Simulation summary

AuLaOSe [P4/nmm] by r2SCAN+D3(BJ) (remark: without LO-TO splitting) → highest phonon wavenumber at q = 0 (without LO–TO splitting) 428 cm⁻¹
CdAg2GeSe2Te2 [C2], +0.5% uniaxial strain along [010] by DFT-r2SCAN → a-axis length 13.74 Å, b-axis lattice constant 6.163 Å, length of lattice vector c 6.094 Å, theoretical density 5.788 g cm⁻³, mean distance to the closest neighbouring atom 2.549 Å, d_min(Te–first shell) 2.617 Å
Li2SiSe2S [Cc] by DFT-PBEsol → E_f -0.94 eV/atom
ordered Sn0.25Ge0.75O2 [P2/m] by DFT-r2SCAN → E_f -1.79 eV/atom
ruthenium monosilicide (RuSi) [Cmcm], on the lattice of PtSi by PBEsol+DMFT → highest long-lived on-site d-electron moment in the paramagnetic (PM) phase 0.150 Bohr magnetons, highest instantaneous on-site magnetic moment of the d electrons 1.474 Bohr magnetons, quasiparticle mass enhancement 1/Z 1.203
B3 magnesium telluride, -1.2% uniaxial strain along [110] by DFT-PBEsol → calculated E_gap 2.31 eV; vs observed: unstrained MgTe (F-43m): band gap = 3.6 eV
Al2InPN2 [P3m1] by DFT-HSE06 (remark: doubtful: it includes the strain energy of another functional's geometry) → E_f -0.57 eV/atom
GaHf2C [R-3m], -0.75% uniaxial strain along [11-20] by DFT-HSE06 → cell volume per atom 16.2 Å^3/atom
LiHTe [Ama2] by DFT-PBEsol (remark: doubtful: two programs disagree under PBEsol) → average electron effective mass 0.87 mₑ
Mg2Ge [P-62m] by vdW-DF2 → cell volume per atom 21.3 Å^3/atom
ordered Cd0.25Zn0.75O [P-4m2] by HLE17 → hole conductivity effective mass (directional harmonic mean) 0.706 mₑ
CH4 [I-43m] by HSE06+D3 → theoretical density 0.568 g cm⁻³, mean distance to the closest neighbouring atom 1.089 Å, average of the 4 shortest interatomic distances from the C site 1.089 Å
HgLi2SiSe2Te2 [Fmm2], +2.4% shear strain between [010] and [100] by DFT-HSE06 (remark: without LO-TO splitting) → highest phonon wavenumber at q = 0 (without LO–TO splitting) 413 cm⁻¹
ZnMg2BeS4 [P-42m] by DFT-r2SCAN → average electron effective mass 0.28 mₑ
ordered Mg0.25Hg0.75S0.5Te0.5 [R3m], -1% biaxial strain in the (0001) plane by DFT-HSE06 → calculated E_gap 0.00 eV
Cu2Sr [I41/amd] by DFT-PBEsol → cell volume per atom 21.3 Å^3/atom